DFT results

With PET-MAD-S 1.6 (machine-learned potential), we obtain for Cu2ZnGeS4 (space group Ama2) a transverse wave speed c$_T$ in a polycrystalline solid of 2.724 km/s and a Debye temperature from elastic wave velocities of 342.6 K. As measured, Cu2ZnGeS4 (I-42m) has a Debye temperature of 340 K (polycrystal, from elastic constants, from ultrasonic pulse-echo speeds of sound).
Calculations on BaCo$_6$As$_2$ (space group P4/mmm, no. 123) with BLYP yield a net magnetization of 1.05 μ_B/atom.
With BLYP, we obtain for CaSc$_2$O$_4$ (space group Pnma, no. 62) a computed E$_g$ (direct) of 3.505 eV.
With v2-sregTM, we obtain for Hf2CAs (space group P63/mmc) (+1% biaxial strain in the (0001) plane) a DOS near E$_F$ (about ±0.2 eV) of 0.440 states/eV per atom.
With r2SCANh, we obtain for Mo$_3$WTe$_8$ (space group Imm2, no. 44) a computed E$_g$ (direct) of 1.450 eV.
With r2SCAN, we obtain for MoO$_3$ (space group P6/mmm, no. 191) (remark: without LO-TO splitting) a highest optical phonon frequency at Γ of 805 cm-1. In the lab, MoO3 (α, orthorhombic, Pnma) shows a highest zone-centre phonon of 995 cm⁻¹ (powder, Raman-active modes only, Raman scattering).
Calculations on Mg4Ce2PtCu (space group Amm2) (+1.12% shear strain between [100] and [010]) with PBEsol yield a mean NN distance of 2.791 angstrom, a shortest center-to-vertex distance in the Ce coordination polyhedron of 2.894 angstrom and a longest Ce bond length in the first coordination shell of 3.413 angstrom.
With r2SCAN+SOC, we obtain for CoPt (space group Pnma, no. 62) a net magnetization of 1.20 μ_B/atom. As measured, CoPt (tetragonal, P4/mmm) has a saturation moment per atom of 1.18 μB.